Computed values

With PBEsol, we obtain for Zr-site W in ZrNb₃C₄ (R3̄m) (sublattice concentration 1/4) a substitution energy of 2.13 eV.

Calculations on IrCo₆ (C2/m) with PBEsol yield a cell volume per atom of 11.0 Å³/atom.

Calculations on the (110) surface of zinc-blende cadmium selenide (thickness t = 10.8 Å) with PBE (remark: doubtful: it includes the strain energy of another functional's geometry) yield a surface formation energy of 0.27 J m-2.

Calculations on the (101̄0) surface of W₂Mo (P3̄m1) (thickness t = 15.4 Å) with PET-OMAD-S (machine-learned potential) yield a surface formation energy of 3.61 J m-2.

With PBEsol, we obtain for ScGaGeSiO7 (P1) a Voigt–Reuss–Hill shear modulus of 62.53 GPa, an E_VRH of 164.4 GPa, a maximum phonon frequency at Γ (simulation cell) of 1045 cm^-1, a VRH Poisson's ratio of 0.315, a speed of sound (longitudinal, polycrystalline) of 7.272 km s⁻¹ and a S-wave velocity of the polycrystalline material of 3.780 km s⁻¹.

Calculations on clinopyroxene magnesium metagermanate with PBE yield a calculated E_g^dir of 2.883 eV. Experiment gives MgGeO3 (Pbca) an optical gap of 5.68 eV (polycrystal, 295 K, diffuse reflectance).

With PBEsol, we obtain for InGa3As4 (Cm) (remark: doubtful: it includes the strain energy of another functional's geometry) a heat of formation of -0.27 eV atom⁻¹.

Calculations on the (112̄0) surface of AuGaTe₂ (R3m) (thickness t = 4.5 Å) with PBE yield a surface formation energy of 0.05 J m-2.